Calculated properties

Compound	Space group	System	experiment	Functional	Remark	Result
Ca2LaNbO6	P21/c	+1% uniaxial strain along [001]	-	GGA-PBEsol	-	effective mass of electrons 1.12 m_0
Fe-Pt-Mn-Ni compound Fe$_{2}$PtMn$_{2}$Ni$_{2}$	C2/m, monoclinic	-	-	GGA-PBEsol	-	average DOS within approximately ±0.2 eV of the Fermi level 1.035 states/eV per atom; DOS spin polarization near E$_{F}$ -5.15 %; largest local magnetic moment (spin contribution) 3.019 μ_B
La-Hg-Pb compound LaHgPb	P6$_{3}$mc, hexagonal	-	-	GGA-PBEsol	-	average DOS within approximately ±0.2 eV of the Fermi level 0.604 states/eV per atom; G$_{Hill}$ 21.75 GPa; VRH-averaged elastic modulus E 57.61 GPa; elastic stiffness coefficient c$_{11}$ 90.78 GPa; elastic stiffness coefficient c$_{12}$ 62.57 GPa; elastic stiffness coefficient c$_{13}$ 33.43 GPa
Rb$_{3}$AlF$_{6}$ (rubidium aluminum fluoride)	I4/mmm, tetragonal	-	-	vdW-DF-cx	-	effective mass of electrons 0.51 m_0
Cr3Co7	C2/m	-	-	r²SCAN	doubtful: a missing or small moment may come from starting with too little spin, or none	density 9.182 g/cm³; mean distance to the closest neighbouring atom 2.416 Å; lattice constant a 12.47 Å; b lattice parameter 3.438 Å; unit-cell parameter c 4.885 Å; ⟨d⟩ from the Co site to its 12 NNs 2.440 Å
ordered Al$_{0.625}$Ga$_{0.375}$N	C222, orthorhombic	-	-	TASK	-	strong-absorption onset (α = 10 μm⁻¹) 6.132 eV; reflectance at 589 nm 14.20 %; optical constant n at 589 nm 2.209; k at 589 nm 0.000; optical constant n at 193 nm 2.767; k at 193 nm 0.248
Ag2GeTe3	Cmc21	-1.5% biaxial strain in the (100) plane	-	SCAN0	-	computed E$_{g}$ (direct) 1.446 eV
MoMnCo6	P-6m2	-	-	MACE-MPA-0 (machine-learned potential)	-	lowest q = 0 optical phonon frequency ν$_{opt}$ (minus sign if imaginary) 119.0 cm⁻¹
HfZrMoTiO8	P222	-0.8% uniaxial strain along [010]	-	mTASK	-	largest local magnetic moment (spin contribution) 1.774 μ_B
Co-Pt-Pd compound CoPt$_{2}$Pd$_{5}$	I4/mmm, tetragonal	in the ferromagnetic phase	-	GGA-PBEsol	-	average DOS within approximately ±0.4 eV of the Fermi level 1.440 states/eV per atom; DOS spin polarization near E$_{F}$ -30.31 %; largest local magnetic moment (spin contribution) 2.109 μ_B
SnAsTe$_{3}$	P2$_{1}$/m, monoclinic	-	-	TPSS	-	computed E$_{gap}$ 0.00 eV
MnCrP$_{2}$ (manganese chromium phosphide)	P6$_{3}$/mmc, hexagonal	-	-	PET-OMat-S (machine-learned potential)	-	B$_{0}$ 154 GPa
tetracobalt nitride (Co$_{4}$N)	Pm$\bar{3}$m, cubic	-	-	MACE-MPA-0 (machine-learned potential)	-	G$_{Hill}$ 106.9 GPa; VRH-averaged elastic modulus E 274.4 GPa; elastic stiffness coefficient c$_{11}$ 376.4 GPa; elastic stiffness coefficient c$_{12}$ 128.2 GPa; elastic stiffness coefficient c$_{44}$ 96.80 GPa; Hill-averaged Poisson ratio 0.283
MgHgCdSe3	P3m1	on the lattice of MgHgCdS3	-	GGA-PBEsol	-	harmonic average of the effective mass of holes over crystal directions 0.193 m_0
Fe$_{4}$Sb$_{4}$Se$_{3}$S	P1, triclinic	at 10 GPa	-	r²SCAN	-	lattice constant a 5.920 Å; b lattice parameter 6.018 Å; unit-cell parameter c 6.023 Å; density 8.266 g/cm³; mean distance to the closest neighbouring atom 2.322 Å; min. S–1NN distance 2.189 Å
V6AlGa	Amm2	-	-	GGA-PBEsol	-	formation energy -0.18 eV/atom
W$_{3}$NbSe$_{8}$ (tungsten niobium selenide)	P$\bar{6}$m2, hexagonal	-	-	GFN1-xTB (tight binding)	-	elastic stiffness coefficient c$_{33}$ 87.44 GPa; elastic stiffness coefficient c$_{44}$ 9.43 GPa; Hill-averaged Poisson ratio 0.273
SrLi2Pt	Cmcm	-	-	r²SCAN	-	formation energy -0.50 eV/atom
Nb-Mg compound Nb$_{2}$Mg	I4/mmm, tetragonal	-	-	HSE	-	lowest q = 0 optical phonon frequency ν$_{opt}$ (minus sign if imaginary) 183.3 cm⁻¹
Mo-Cr-Pt compound MoCrPt$_{6}$	P4/mmm, tetragonal	-	-	r²SCAN	-	net magnetization 0.58 μ_B/atom
orthorhombic AgCNS	-	biaxially strained by +2% in the (001) plane	-	GGA-PBEsol	-	effective mass of electrons 0.66 m_0
RbGeTe$_{2}$	I4/mcm, tetragonal	-	-	optB86b-vdW	-	computed E$_{gap}$ 0.00 eV
scandium niobate (ScNbO$_{4}$)	P$\bar{4}$m2, tetragonal	same cell size and shape as YNbO$_{4}$	unstrained ScNbO4 (monoclinic wolframite-type, P2/c): band gap 4.8 eV (powder, UV-vis diffuse reflectance)	GW (G0W0 from HSE06)	-	computed E$_{gap}$ 3.41 eV
UReB$_{3}$ (uranium rhenium boride)	P6$_{3}$/mmc, hexagonal	-	-	GGA-PBEsol	-	average DOS within approximately ±0.2 eV of the Fermi level 0.694 states/eV per atom
CuAl2-type dimolybdenum boride	-	ε$_{biax}$ = +3% in the (100) plane, all other strains zero	-	r²SCAN	-	mean distance to the closest neighbouring atom 2.410 Å; min. Mo–1NN distance 2.410 Å; largest Mo–ligand distance in the first coordination shell 3.137 Å
C$_{16}$H$_{8}$Br$_{8}$GaS$_{4}$Se$_{8}$	C2/c, monoclinic	[001] axis strained uniaxially by -1%	-	rVV10	-	average DOS within approximately ±0.4 eV of the Fermi level 0.074 states/eV per atom
BaSb$_{2}$Nb$_{2}$O$_{9}$	I4/mmm, tetragonal	-	-	MACE-MPA-0+D3(BJ) (machine-learned potential)	-	volume 13.6 Å3/atom
arsenic monosulfide (AsS)	C2/c, monoclinic	at 3 GPa	-	DSH	-	computed E$_{g}$ (direct) 2.218 eV
LuBiO$_{3}$ (lutetium bismuth oxide)	R3c, rhombohedral	-	-	TASK	-	effective mass of electrons 0.72 m_0
W$_{4}$N$_{3}$ (tungsten nitride)	Cmmm, orthorhombic	-	-	GGA-PBEsol	-	formation energy -0.24 eV/atom
Pd-Tl compound Pd$_{8}$Tl	I4/mmm, tetragonal	-	-	GFN1-xTB (tight binding)	-	volume 16.5 Å3/atom
L10 IrNb	-	-	Young's modulus 268 GPa (L1_0)	LDA	-	average DOS within approximately ±0.2 eV of the Fermi level 0.806 states/eV per atom; average electron speed at the Fermi level 6.241 10⁵ m/s; G$_{Hill}$ 117.7 GPa; VRH-averaged elastic modulus E 312.5 GPa; elastic stiffness coefficient c$_{11}$ 487.1 GPa; elastic stiffness coefficient c$_{12}$ 151.1 GPa